{"compound": "Al2Nb3Ti3C4", "space_group": "P-3m1, trigonal", "method": "SevenNet-l3i5 (machine-learned potential)", "B_0 [GPa]": 177}
{"compound": "δ-Al3Ni2(0001) surface", "system": "9.8 Å thin film", "method": "DFT-PBE", "mean nearest-neighbor separation [Å]": 2.424, "height difference between the highest and lowest nuclei in the film [Å]": 8.193, "min. internuclear distance [Å]": 2.410}
{"compound": "TaV2", "space_group": "I41/amd", "system": "under -1.5% of biaxial strain in the (001) plane", "method": "DFT (LDA)", "remark": "doubtful: the average over energy may be far from the value at the Fermi level itself, and can even change the other way", "electronic density of states near the Fermi level (within about 0.4 eV) [states/eV per atom]": 0.990}
{"compound": "InGa2BP4", "space_group": "P3m1", "system": "Pb substituting for In, 1 in 4", "method": "DFT-PBEsol", "remark": "doubtful", "electronic density of states near the Fermi level (within about 0.4 eV) [states/eV per atom]": 0.125}
{"compound": "LuNi2B2C", "space_group": "I4/mmm", "system": "Al substituting for Ni, 25% Al", "method": "RPBE", "electronic density of states near the Fermi level (within about 0.4 eV) [states/eV per atom]": 0.354}
{"compound": "SnGe2Te3(010) surface", "space_group": "Cm, monoclinic", "system": "6.4 Å thin film", "method": "DFT-PBE", "remark": "doubtful: it includes the strain energy of another functional's geometry", "surface formation energy [J/m^2]": 0.30}
{"compound": "SnZr2SrBa2O9", "space_group": "Cmmm, orthorhombic", "method": "rigid-ion Morse (force field)", "θ_D from elastic constants [K]": 541.1}
{"compound": "In2Ga2AlAs5", "space_group": "R3m", "system": "(11-20) surface, 8.3 Å film", "method": "DFT-PBEsol", "conduction band minimum below the vacuum level [eV]": 4.03}
{"compound": "CuAl2", "space_group": "C2/m, monoclinic", "system": "neutral C in an interstitial position, 36-site supercell, μ_Al at the Al-rich limit", "method": "DFT-r2SCAN", "remark": "doubtful: it includes the strain energy of another functional's geometry", "E_f [eV]": 1.17}
{"compound": "D03-ordered CoFe3", "method": "MACE-MPA-0 (machine-learned potential)", "formation energy [eV atom⁻¹]": -0.02}
{"compound": "MnTiBa2Sb4(100) surface", "space_group": "I-4m2, tetragonal", "system": "4.4 Å thin film", "method": "DFT-PBE", "remark": "doubtful", "conduction band minimum below the vacuum level [eV]": 4.05}
{"compound": "Al3Ga2As5(11-20) surface", "space_group": "Cm, monoclinic", "system": "8.0 Å thin film", "method": "DFT-HSE06", "computed E_g [eV]": 1.77}
{"compound": "SnGeSi2O8", "space_group": "P1, triclinic", "method": "PBE+D3(BJ)", "remark": "doubtful: the cell and its end members may not have kept one structure", "GeSiO4–SnSiO4 mixing energy (P21 endmembers as reference) [meV per atom]": 9.271}
{"compound": "Co3Si2(11-20) surface", "space_group": "P-6m2, hexagonal", "system": "7.5 Å thin film", "method": "DFT (LDA)", "electronic density of states near the Fermi level (within about 0.2 eV) [states/eV per atom]": 1.079, "spin polarization near the Fermi level [%]": -25.61, "maximum local spin moment [μB]": 0.585}
{"compound": "orthorhombic platinum silicide", "experiment": "formation enthalpy -120 kJ/mol (298.15 K)", "method": "DFT-PBE", "formation energy [eV atom⁻¹]": -0.66}
{"compound": "In6LaLi", "space_group": "P4/mmm, tetragonal", "method": "DFT-PBEsol", "cell volume per atom [Å^3/atom]": 24.2}